| Formula | Space group | System | Method | Remark | Result | lab value |
|---|---|---|---|---|---|---|
| mercury(II) oxide | R3m | at the lattice parameters of CdO | PET-OMAD-S (machine-learned potential) | without LO-TO splitting | highest-frequency Γ mode without LO–TO splitting 395 1/cm | - |
| ordered VMoS0.5Se3.5 | P3m1 | - | r2SCAN+SOC | - | total magnetic moment per atom 0.16 μB/atom | - |
| ordered Sn0.5Si0.5C3 | P3m1 | - | HSEsol | - | electronic DOS in a window of about ±0.2 eV centered on the Fermi energy 0.123 states/eV per atom | - |
| Cu1 Ga1 Sr1 | P4/nmm | at the lattice parameters of SrRhGa | r2SCAN | - | computed bandgap energy 0.00 eV | - |
| As1 B2 P1 | R3m | superlattice period 1 + 1 | PBEsol | - | κ_l,avg (300 K) 363.6 W/m-K; phonon thermal conductivity κ_ph in the plane normal to c at 300 K 406.4 W/m-K; lattice thermal conductivity parallel to c (300 K) 277.9 W/m-K; average κ_L at 300 K (isotopically pure) 388.5 W/m-K | - |
| WPt5 | P-62m | - | r2SCAN | - | computed bandgap energy 0.00 eV | - |
| D1a WNi4 | - | +1.2% [110] uniaxial strain | r2SCAN | - | average volume per atom 11.4 Å3/atom | unstrained WNi4 (I4/m): volume 11.67 Å³/atom (diffraction) |
| magnesium nitride | R-3c | -0.5% [0001] uniaxial strain | r2SCAN | - | average volume per atom 11.9 Å3/atom | - |